First-principles data

[r²SCAN] rutile TiO2 (P42/mnm), +2% uniaxial strain along [100], other dimensions held: calculated minimum direct energy gap = 2.382 eV; vs experiment: unstrained TiO2 (rutile, P42/mnm): smallest direct gap 3.2 eV
[HSE] orthorhombic GaIn₃P₄ (Pmm2): calculated minimum direct energy gap = 1.698 eV; vs experiment: In0.75Ga0.25P (P63mc): band gap 1.6 eV (nanostructure, 10 K, photoluminescence assigned to band-to-band emission)
[HSE06@PBE] cubic SnK₂Br₆ (Fm-3m), lattice parameters set to K₂SeBr₆ values: calculated minimum direct energy gap = 2.105 eV
[PBEsol+D3(BJ)] zinc-blende SiGe, at 4 gigapascals: calculated minimum direct energy gap = 2.321 eV
[GGA-PBE] SnSi3 (R3m): calculated minimum direct energy gap = 0.375 eV
[HSE03] trigonal GeSi₃ (P3m1), at 1.5 gigapascals: calculated minimum direct energy gap = 1.125 eV
[GGA-PBE] Cs2LiInCl6 (Fm-3m): calculated minimum direct energy gap = 2.725 eV
[GGA-PBEsol] GaN, +2.4% equibiaxial strain in (11-20), other strain components zero: calculated minimum direct energy gap = 1.470 eV; vs experiment: unstrained GaN (2H, P63mc): band gap 3.39 eV (direct)
[HSE] trigonal Al₂GaSbAs₂ (P3m1): calculated minimum direct energy gap = 0.692 eV
[GW (G₀W₀@PBE)] rhombohedral TiPbO₃ (R3m): calculated minimum direct energy gap = 4.039 eV
[HSE06@PBE] trigonal Zn₂Cd₄S₃Se₃ (P3m1), +1.5% shear, axes [11-20] and [0001]: calculated minimum direct energy gap = 1.619 eV
[B3LYP] Al2PAs (P-4m2): calculated minimum direct energy gap = 2.929 eV